We ran GGA-PBEsol on ordered Sn0.5Ge0.5 (space group R-3m) and found that its cell volume per atom is 28.8 Å³/atom.

We ran GGA-PBE on Mg2SnP2 (space group P-4m2) and found that its cell volume per atom is 21.4 Å³/atom.

We ran SevenNet-0+D3(BJ) (machine-learned potential) on LiMgH3 (space group R3c) and found that its cell volume per atom is 8.9 Å³/atom.

We ran MACE-MPA-0 (machine-learned potential) on face-centered cubic strontium and found that its cell volume per atom is 54.8 Å³/atom. When it is measured, the volume is 56.32 Å³/atom (diffraction).

When ZnSiSb2 (space group P3m1) is calculated with GGA-PBE, the cell volume per atom is 28.6 Å³/atom.

We ran GGA-PBEsol on ordered Mg0.6Zn0.4O (space group C2/m) and found that its cell volume per atom is 9.5 Å³/atom.

We ran GGA-PBEsol on Pd3PAs (space group Pmm2) and found that its cell volume per atom is 17.7 Å³/atom.

When ThCo2 (space group P6/mmm) is calculated with PET-OMat-S (machine-learned potential), the cell volume per atom is 17.9 Å³/atom.

We ran MACE-MPA-0 (machine-learned potential) on Mg3AlScO6 (space group Cm) and found that its cell volume per atom is 12.0 Å³/atom.

When NbCoSn half-Heusler is calculated with GGA-PBEsol, the cell volume per atom is 17.0 Å³/atom. Measurements on NbCoSn (F-43m) find a volume of 17.57 Å³/atom (diffraction).

We ran SevenNet-l3i5 (machine-learned potential) on InGaScAlO6 (space group R3) and found that its cell volume per atom is 10.9 Å³/atom.

When ordered In0.25Ga0.75Te0.25S0.75 (space group P3m1) is calculated with MACE-MPA-0+D3(BJ) (machine-learned potential), the cell volume per atom is 25.2 Å³/atom.

We ran MACE-MPA-0 (machine-learned potential) on spinel cadmium aluminate (space group Fd-3m) and found that its cell volume per atom is 10.8 Å³/atom.

We ran GGA-PBEsol on LuGa3 (space group Pm-3m) and found that its cell volume per atom is 17.7 Å³/atom. Experiment gives it a volume of 18.11 Å³/atom (diffraction).

We ran r²SCAN on In (space group Im-3m) and found that its cell volume per atom is 26.6 Å³/atom. Measurements on In (I4/mmm) find a volume of 26.14 Å³/atom (diffraction).

We ran GGA-PBE on brownmillerite Sr2In2O5 (space group Ima2) and found that its cell volume per atom is 16.1 Å³/atom. In the lab, it shows a volume of 15.46 Å³/atom (diffraction).

We ran SevenNet-l3i5 (machine-learned potential) on Zn3MoN4 (space group Pmn21) and found that its cell volume per atom is 12.5 Å³/atom. Experiment gives it a volume of 12.33 Å³/atom (295 K, diffraction).

When WHfSe4 (space group Cm) is calculated with optB88-vdW, the cell volume per atom is 23.2 Å³/atom.

We ran MACE-MPA-0 (machine-learned potential) on LuScGe2O7 (space group C2) and found that its cell volume per atom is 13.2 Å³/atom.

We ran GGA-PBE on wolframite-type ScNbO4 (space group P2/c) and found that its cell volume per atom is 11.9 Å³/atom.

When TaPtS3Se (space group Pm) is calculated with LDA, the cell volume per atom is 18.8 Å³/atom.

When zinc-blende CdTe (space group F-43m) is calculated with RPBE, the cell volume per atom is 37.9 Å³/atom. Experimentally, it has a volume of 34.01 Å³/atom (diffraction).

When hafnium silicate (space group Ima2) is calculated with MACE-MPA-0+D3(BJ) (machine-learned potential), the cell volume per atom is 25.3 Å³/atom. As measured, HfSiO4 (I41/amd) has a volume of 10.73 Å³/atom (diffraction).

We ran AM05 on ordered LiMg0.5Hg0.5 (space group P4/mmm) and found that its cell volume per atom is 18.6 Å³/atom.